First-principles data

Task: estimate the DFT-PBE result for Pd1 Pt1 Si4 Ti2 (Pm) (uniaxially strained by +2% along [010]).
Answer: calculated band gap 0.0 eV

In the lab, CuI (zincblende, F-43m) shows a band gap of 3.12 eV (4 K, exciton absorption series).
Q: What does GFN1-xTB (tight binding) give for wurtzite copper(I) iodide?
A: The calculated band gap is 2.7 eV.

Task: estimate the DFT-HSE06 result for Ge1 Si1 Sn2 (P3m1) (remark: doubtful: the step to a band edge, which was taken from another method's bands, may not hold here).
Answer: calculated band gap 0.0 eV

Task: estimate the DFT-HSE06 result for As2 Cd1 Sr1 Zn1 (P3m1) (+3% biaxial strain in (0001), no Poisson relaxation).
Answer: calculated band gap 0.6 eV

In the lab, unstrained ZnIn2Se4 (I-4) shows a band gap of 1.82 eV.
Task: estimate the HSE06@PBE result for defect chalcopyrite zinc indium selenide (+1% biaxial strain parallel to (001)).
Answer: calculated band gap 1.7 eV

Task: estimate the DFT-PBEsol result for Al2 As1 P1 (P-4m2).
Answer: calculated band gap 1.1 eV

Task: estimate the LAK result for a sheet of Ge1 S1 Se1 Sn1.
Answer: calculated band gap 1.3 eV

Q: What does DFT-r2SCAN give for YIn4N5 (I4/m) (+1.5% biaxial strain in the (001) plane)?
A: The calculated band gap is 0.7 eV.

Task: estimate the RPBE result for Cl4 Cs6 O1 (R-3c) (+1.6% strain along [11-20], no Poisson relaxation).
Answer: calculated band gap 2.5 eV

Task: estimate the HSE06@PBE result for hexagonal lanthanum oxysulfide.
Answer: calculated band gap 4.5 eV

Task: estimate the DFT-HSE06 result for I1 Mn2 P1 (Cm) (-3% strain along [100], no Poisson relaxation).
Answer: calculated band gap 1.9 eV

Q: What does PBEsol+D3(BJ) give for AlGaPAs (Pmc21) (+3.6% shear strain between [001] and [010])?
A: The calculated band gap is 1.0 eV.

Task: estimate the DFT-PBE result for Hf1 O6 Pb2 Ti1 (I4/m) (uniaxially strained by +1.5% along [100]).
Answer: calculated band gap 2.2 eV

Q: What does HSEsol give for CaCNP (R3m)?
A: The calculated band gap is 2.2 eV.

Task: estimate the rSCAN result for A-site-ordered spinel CuInCr4S8.
Answer: calculated band gap 0.4 eV

Task: estimate the HSE06@PBE result for As1 Li2 O6 Ta1 (R3) (+1.2% biaxial strain parallel to (0001)).
Answer: calculated band gap 4.3 eV

Q: What does LDA (VWN) give for Mg3 O4 Zn1 (Pm-3m)?
A: The calculated band gap is 2.3 eV.

Task: estimate the DFT-PBEsol result for K1 Pb2 Sc1 Se6 (Amm2).
Answer: calculated band gap 0.0 eV

In experiments on SrHfO3 (cubic perovskite, Pm-3m), the band gap is 6.1 eV.
Q: What does DFT-HSE06 give for SrHfO3 (Imma)?
A: The calculated band gap is 5.5 eV.

Q: What does PBE0@PBE give for SrC2-II (C2/c) (-2% uniaxial strain along [001])?
A: The calculated band gap is 4.2 eV.

Q: What does PBEsol+D3(BJ) give for Ag2 Li1 (P-3m1)?
A: The calculated band gap is 0.0 eV.

Experimentally, unstrained GaAs0.5Sb0.5 (alloy, F-43m) has a band gap of 0.81 eV.
Task: estimate the PBEsol+D3(BJ) result for As1 Ga2 Sb1 (Pmm2) (+2.4% biaxial strain in (100), no Poisson relaxation).
Answer: calculated band gap 0.0 eV

Q: What does DFT-r2SCAN give for Bi2 S3 Sb1 (P-3m1)?
A: The calculated band gap is 0.0 eV.

Task: estimate the DFT-PBEsol result for Ag2 La1 P1 S4 (C2/m).
Answer: calculated band gap 0.0 eV

Q: What does DFT-r2SCAN give for Li2 Nb1 O6 Ta1 (R-3) (+3% biaxial strain parallel to (0001))?
A: The calculated band gap is 3.1 eV.

Q: What does revPBE+D3(BJ) give for rubidium auride (Pm-3m) (+2.25% biaxial strain parallel to (001))?
A: The calculated band gap is 0.5 eV.

Experiment gives MgSnO3 (phase not stated) an optical gap of 3.38 eV (film, direct allowed, spray-deposited from 1:1 Mg:Sn solution, annealed at 500 C, Tauc plot).
Task: estimate the PBE0 result for ilmenite-type MgSnO3 (R-3).
Answer: calculated band gap 4.9 eV

Q: What does DFT-PBE give for Ge1 O8 Ti1 Zr2 (Pmm2) (lattice parameters set to HfZr2TiO8 values)?
A: The calculated band gap is 1.7 eV.

Q: What does MS2 give for Ge2 S5 Sb2 (P-3m1)?
A: The calculated band gap is 0.4 eV.

Experiment gives unstrained C2 Na2 Pd1 (P-3m1) a smallest direct gap of 2.09 eV (powder, diffuse reflectance).
Q: What does GLLB-SC give for C2 Na2 Pd1 (P-3m1) (-2% biaxial strain parallel to (0001))?
A: The calculated band gap is 2.3 eV.

When unstrained ZnO (zinc blende, F-43m) is measured, the band gap is 3.27 eV.
Q: What does PBEsol+D3(BJ) give for ZnO (F-43m) (+1% biaxial strain in the (111) plane)?
A: The calculated band gap is 0.8 eV.

Task: estimate the PBEsol+U result for Mg5 O6 Zn1 (C2/m) ([001]–[010] shear strain: +1.5%).
Answer: calculated band gap 4.0 eV